Computed values

According to MACE-MPA-0 (machine-learned potential), La3FeBi in R3m has an average volume per atom of 30 Å3/atom.
At the LDA level, AgInSnTe4 in I-4 shows a direction-averaged hole mass m_h (harmonic mean) of 0.092 m0, a modulus of rigidity (Hill average) of 16.82 GPa, a Young's modulus (Voigt–Reuss–Hill average) of 43.14 GPa, a second-order elastic constant C11 of 46.86 GPa and a second-order elastic constant C12 of 26.44 GPa.
According to GGA-PBEsol, silver(I,III) oxide (AgO) in P42/mmc has a phonon contribution to the basal-plane electrical resistivity at 300 K of 95.46 uOhm cm, a c-axis electron-phonon resistivity at 300 K of 56.56 uOhm cm, a λ_ep of 0.759 and an electron mean free path at 300 K of 2.329 nm.
According to GGA-PBEsol, TlGaCl6 in R-3 (remark: doubtful) has a static relative permittivity of 21.
According to PET-MAD-S 1.6 (machine-learned potential), Zr3NbV4Ge4 in I4mm has a wavenumber of the lowest-lying optical phonon at the Brillouin zone centre (negative if imaginary) of 99.65 cm⁻¹.
According to PET-OMAD-S (machine-learned potential), BaAu in P63/mmc has an average volume per atom of 39 Å3/atom. Experiment gives BaAu (Pnma) a volume of 32.83 Å³/atom (diffraction).
According to HSE, TaCuGeSi in P4/nmm (constrained to the HfCuGeSi lattice) has a density of states within about 0.2 eV of the Fermi energy of 0.207 states/eV per atom.
At the GGA-PBEsol level, Ag2Zn3Al3 in R32 shows a compression modulus of 97 GPa.
According to vdW-DF2, KGaSiS4 in I-4 (remark: without LO-TO splitting) has a maximum zone-center phonon frequency (no LO-TO splitting) of 457 cm⁻¹.
According to r²SCAN, ScGaO3 in R-3 has an average volume per atom of 11 Å3/atom.
At the GGA-PBEsol level, Rb6Te2SeS in P3 shows a second-order elastic constant C13 of 10.07 GPa, a second-order elastic constant C33 of 24.69 GPa, a second-order elastic constant C44 of 10.05 GPa, a Poisson's ratio ν_H in the Hill approximation of 0.269, a speed of sound (longitudinal, polycrystalline) of 2.688 km/s and a polycrystalline transverse sound velocity of 1.512 km/s.
According to PET-OMAD-S (machine-learned potential), Ti2SiGe in P2/m (remark: without LO-TO splitting) has a maximum zone-center phonon frequency (no LO-TO splitting) of 358 cm⁻¹.
At the r²SCAN level, CaSnN2O8 in C2/m shows a wavenumber of the lowest-lying optical phonon at the Brillouin zone centre (negative if imaginary) of -123.8 cm⁻¹.
At the HSE level, SrPdCl4 in I4/mcm shows a largest normal-mode wavenumber at the simulation cell's Brillouin-zone center of 313.1 cm⁻¹.
According to MACE-MPA-0 (machine-learned potential), La2Ge2S3OCl2 in Pm has a compression modulus of 22 GPa.
According to HSE12s, Pt2CuAu in I4/mmm has a density of states within about 0.2 eV of the Fermi energy of 0.419 states/eV per atom and a mean magnitude of the group velocity on the Fermi surface of 6.634 10⁵ m/s.
At the RPA@r²SCAN level, Ag2CuBiO4 in P1 (remark: doubtful: it includes the strain energy of another functional's geometry) shows an enthalpy of formation of -0.4 eV atom⁻¹.
At the LDA level, Sc2ZnO4 in R3m shows an average volume per atom of 12 Å3/atom.
At the r²SCAN level, FeAu3 in Pmmn (constrained to the TaAu3 lattice) shows a wavenumber of the lowest-lying optical phonon at the Brillouin zone centre (negative if imaginary) of 28.26 cm⁻¹.
According to PET-OMat-S (machine-learned potential), MgNb2Rh3 in P4/mmm (remark: without LO-TO splitting) has a maximum zone-center phonon frequency (no LO-TO splitting) of 291 cm⁻¹.
According to HSE, AuBiOTe in Cmme has an average volume per atom of 22 Å3/atom.
At the HLE16 level, h-BN-type magnesium oxide (+1.5% equibiaxial strain in (11-20), other strain components zero) shows a calculated band gap E_g of 5.1 eV. As measured, unstrained MgO (rock-salt, Fm-3m) has a band gap of 7.8 eV (approximate).
According to HSE, Ba2RhTaO6 in Fm-3m has a calculated minimum direct band gap of 3.097 eV, a modulus of rigidity (Hill average) of 106.5 GPa, a Young's modulus (Voigt–Reuss–Hill average) of 267.4 GPa, a second-order elastic constant C11 of 355.2 GPa, a second-order elastic constant C12 of 95.09 GPa and a second-order elastic constant C44 of 93.20 GPa.
At the r²SCAN-L level, HfGe in Fm-3m shows an enthalpy of formation of -0.6 eV atom⁻¹.